DFT results

Compound & Space group & System & measured & Functional & Remark & Highest optical phonon frequency at Γ [cm^-1] \\
\hline
PbSn$_{4}$Se$_{5}$ & R$\bar{3}$m & - & - & r2SCAN meta-GGA & without LO-TO splitting & 158 \\
ZnS & P3m1 & -0.5% biaxial strain in the (10-10) plane & unstrained ZnS (F-43m): highest zone-centre phonon 277 cm⁻¹ (Raman scattering at room temperature) & HSE06 hybrid DFT & without LO-TO splitting & 346 \\
Ni3InSn2 & P6/mmm & - & - & SevenNet-l3i5 (machine-learned potential) & without LO-TO splitting & 229 \\
TiCuB & Cmcm & -1.5% equibiaxial strain in (001) & - & DFT (PBEsol) & without LO-TO splitting & 853 \\
ZnCN$_{2}$ & I$\bar{4}$2d & -0.5% axial strain in the [110] direction & - & DFT (PBEsol) & without LO-TO splitting & 2091 \\
MgCd$_{4}$Hg$_{3}$Te$_{8}$ & P3m1 & - & - & PET-MAD-S 1.6+D3(BJ) (machine-learned potential) & without LO-TO splitting & 271 \\
Ca$_{2}$Pd$_{3}$In & R$\bar{3}$m & - & - & DFT (PBEsol) & without LO-TO splitting & 246 \\
InGa$_{2}$Sb$_{3}$ & Imm2 & - & - & r2SCAN meta-GGA & without LO-TO splitting & 216 \\